Computed values

DD-r²SCANH gives S replacing O (site 5 of 8) in ScAlNb2O8 (space group Cm) (1/32 substitution) a calculated largest E_g near the Fermi energy of 4.566 eV and a calculated energy gap between occupied and unoccupied states of 4.566 eV.

Experiment gives WO3 (P21/c) a band gap of 2.7 eV (indirect). PBE0 predicts that α-WO3 (space group P4/ncc) has a calculated largest E_g near the Fermi energy of 2.759 eV and a calculated energy gap between occupied and unoccupied states of 2.759 eV.

RS-DDH predicts that a neutral I vacancy (site 1 of 2) in KNa2YI6 (space group R3) (30-atom cell) has a calculated largest E_g near the Fermi energy of 3.674 eV, a calculated energy gap between occupied and unoccupied states of 0.732 eV, a total spin magnetic moment of the cell of 1 Bohr magnetons and a largest atomic spin magnetic moment of 0.350 Bohr magnetons.

B3LYP predicts that a neutral Ne interstitial in Na2TlNbO4 (space group I-42m) (32-atom cell) has a calculated largest E_g near the Fermi energy of 4.875 eV and a calculated energy gap between occupied and unoccupied states of 4.875 eV.

r²SCANh gives P substituting for Se in CdAl2S3Se (space group P1) (1 in 5) a calculated largest E_g near the Fermi energy of 2.270 eV, a calculated energy gap between occupied and unoccupied states of 2.270 eV, a total spin magnetic moment of the cell of 1 Bohr magnetons and a largest atomic spin magnetic moment of 0.488 Bohr magnetons.

HSE predicts that a neutral S vacancy (site 2 of 8) in Cd3ZnS4 (space group P3m1) (48-site supercell) has a calculated largest E_g near the Fermi energy of 2.385 eV and a calculated energy gap between occupied and unoccupied states of 2.385 eV.

B3LYP gives SbTe (space group P-3m1) (remark: doubtful) a calculated largest E_g near the Fermi energy of 0.368 eV and a calculated energy gap between occupied and unoccupied states of 0.368 eV.

HSE predicts that a neutral Br vacancy in CsCdCl2Br (space group P4/mmm) (40-site supercell) (remark: doubtful: the k-mesh, or the interpolation on it, may be too coarse) has a calculated largest E_g near the Fermi energy of 2.524 eV.

MGGAC gives WMo3Se8 (space group Imm2) a calculated largest E_g near the Fermi energy of 1.060 eV and a calculated energy gap between occupied and unoccupied states of 1.060 eV.

DD-PBE0 predicts that MgCdZn4S6 (space group R3m) has a calculated largest E_g near the Fermi energy of 3.075 eV and a calculated energy gap between occupied and unoccupied states of 3.075 eV.

GGA-PBEsol gives a neutral Zn vacancy (site 4 of 4) in CdZn4Te5 (space group Cm) (30-atom cell) a calculated largest E_g near the Fermi energy of 1.100 eV and a calculated energy gap between occupied and unoccupied states of 0.000 eV.

optB88-vdW predicts that Ca2SnGeTe4 (space group P2/m) has a calculated largest E_g near the Fermi energy of 1.234 eV and a calculated energy gap between occupied and unoccupied states of 1.234 eV.

As measured, undoped CuAlSe2 (I-42d) has a band gap of 2.67 eV (direct). HSE predicts that As replacing Cu in chalcopyrite CuAlSe2 (1/10 substitution) has a calculated largest E_g near the Fermi energy of 1.704 eV and a calculated energy gap between occupied and unoccupied states of 1.704 eV.

As measured, MgMoO4 (C2/m) has an optical gap of 4.97 eV (the energy at which the edge's Urbach tails converge, from 100 to 500 K, by optical absorption, on a single crystal). HSE predicts that P replacing Mg (site 2 of 2) in β-MgMoO4 (space group C2/m) (1/4 substitution) has a calculated largest E_g near the Fermi energy of 2.171 eV, a calculated energy gap between occupied and unoccupied states of 0.429 eV, a total spin magnetic moment of the cell of 1 Bohr magnetons and a largest atomic spin magnetic moment of 0.230 Bohr magnetons.

LAK gives KNaTiF6 (space group P312) a calculated largest E_g near the Fermi energy of 5.801 eV and a calculated energy gap between occupied and unoccupied states of 5.801 eV.

HSE predicts that a neutral O vacancy (4-fold site) in Sr2ScSbO6 (space group C2/m) (30-site supercell) has a calculated largest E_g near the Fermi energy of 3.732 eV and a calculated energy gap between occupied and unoccupied states of 3.732 eV.

HSE predicts that Mn replacing Ge in Zr3GeO8 (space group I-42m) (1/4 substitution) has a calculated largest E_g near the Fermi energy of 2.916 eV, a calculated energy gap between occupied and unoccupied states of 2.916 eV, a total spin magnetic moment of the cell of 3 Bohr magnetons and a largest atomic spin magnetic moment of 2.902 Bohr magnetons.

In the lab, undoped Ni2Mo3O8 (polar hexagonal A2Mo3O8 (kamiokite type), P63mc) shows a band gap of 1.7 eV (single crystal, optical transmittance). HSE predicts that Bi replacing Ni (6-fold site) in Ni2Mo3O8 (space group P63mc) (1/4 substitution) (remark: doubtful: the cells may differ in a second way, such as a distortion that only some of them made, so their differences needn't come from the stated change) has a calculated largest E_g near the Fermi energy of 0.750 eV, a calculated energy gap between occupied and unoccupied states of 0.141 eV and a largest atomic spin magnetic moment of 1.726 Bohr magnetons.

r²SCANh gives P replacing O in AuOCl (space group R-3) (1/12 substitution) a calculated largest E_g near the Fermi energy of 1.406 eV, a calculated energy gap between occupied and unoccupied states of 1.406 eV, a total spin magnetic moment of the cell of 1 Bohr magnetons and a largest atomic spin magnetic moment of 0.281 Bohr magnetons.

DFT-LDA predicts that SeS (space group P212121) has a calculated largest E_g near the Fermi energy of 0.946 eV and a calculated energy gap between occupied and unoccupied states of 0.946 eV.

HSE gives HgZn5S6 (space group P3m1) a calculated largest E_g near the Fermi energy of 2.001 eV and a calculated energy gap between occupied and unoccupied states of 2.001 eV.

MVS predicts that GeSi7 (space group Pmma) has a calculated largest E_g near the Fermi energy of 0.852 eV and a calculated energy gap between occupied and unoccupied states of 0.852 eV.

When undoped TeO3 (VF3-type rhombohedral (phase I, beta-TeO3), R-3c) is measured, the band gap is 3.25 eV (powder). vdW-DF-cx+U gives Mn replacing Te in TeO3 (space group R-3c) (doped with 25% manganese) a calculated largest E_g near the Fermi energy of 1.213 eV and a calculated energy gap between occupied and unoccupied states of 0.000 eV.

HSE gives Y replacing Bi in rhombohedral BiAlO3 (doped with 12.5% yttrium) a calculated largest E_g near the Fermi energy of 4.374 eV and a calculated energy gap between occupied and unoccupied states of 4.374 eV.

B1WC gives YInSe3 (space group R-3) a calculated largest E_g near the Fermi energy of 2.142 eV and a calculated energy gap between occupied and unoccupied states of 2.142 eV.

revPBE0 predicts that Sb replacing Se (site 1 of 3) in Cd4Se3Te (space group Pc) (1/12 substitution) has a calculated largest E_g near the Fermi energy of 0.835 eV, a calculated energy gap between occupied and unoccupied states of 0.000 eV and a largest atomic spin magnetic moment of 0.278 Bohr magnetons.

HSE gives KSO4 (space group P-1) (remark: doubtful: it relaxed to a cell whose proportions differ from the given one's by over 8%) a calculated largest E_g near the Fermi energy of 6.772 eV and a calculated energy gap between occupied and unoccupied states of 6.772 eV.

HSE predicts that Br replacing Cl (4-fold site) in RbLiCl2 (space group P4/nmm) (doped with 6.25% bromine) has a calculated largest E_g near the Fermi energy of 5.842 eV and a calculated energy gap between occupied and unoccupied states of 5.842 eV.

r²SCAN gives K replacing Ba in Ba3Ga3Si2NbO14 (space group P321) (1/6 substitution) a calculated largest E_g near the Fermi energy of 3.578 eV and a calculated energy gap between occupied and unoccupied states of 0.534 eV.

N12 predicts that ZnWO4 (space group P2/c) has a calculated largest E_g near the Fermi energy of 3.051 eV and a calculated energy gap between occupied and unoccupied states of 3.051 eV.

In experiments on CuCNS (β, R3m), the optical gap is 3.6 eV (p-type, absorption edge at 345 nm, diffuse reflectance). r²SCAN gives Ge substituting for C in 3R β-CuCNS (space group R3m) (1 in 13) a calculated largest E_g near the Fermi energy of 1.572 eV and a calculated energy gap between occupied and unoccupied states of 0.542 eV.

r²SCAN gives a neutral P interstitial in Ga4Al3P3As4 (space group R3m) (42-site supercell) (remark: doubtful) a calculated largest E_g near the Fermi energy of 0.612 eV.